First-principles data

- BaClBr (P4/nmm): SCAN calculated bandgap 4.9 eV
- Pt2Ni3 (C2/m), Mn substituting for Ni (site 1 of 2), 1 in 18: DFT (PBE) substitution energy -0.6 eV
- Si3CGe2 (P3m1), neutral Ge vacancy (site 2 of 2), 24-atom cell: DFT (PBEsol) N(E) within ~0.4 eV of EF 0.253 states/eV per atom
- (11-20)-oriented PbFCl surface (P6_3/mmc), 4.3 Å thick: DFT-LDA (remark: doubtful: it includes the strain energy of another functional's geometry) surface energy γ 0.4 J/m²
- rhombohedral perovskite LaCoO3: DFT (PBE) lattice parameter a 5.489 Å, c-axis length 13.12 Å [experiment: a = 5.438, c = 13.118 Å (powder XRD)]
- B4N3P (R-3m), sheet, 1 layer: PBE+D3 (remark: doubtful: it includes the strain energy of another functional's geometry) formation energy from the elements -0.7 eV atom⁻¹
- CoAl4 (R-3m): DFT (PBE) lattice parameter a 2.809 Å, c-axis length 32.53 Å
- HfIr3Rh3As4 (Amm2): r2SCAN meta-GGA N(E) within ~0.4 eV of EF 0.473 states/eV per atom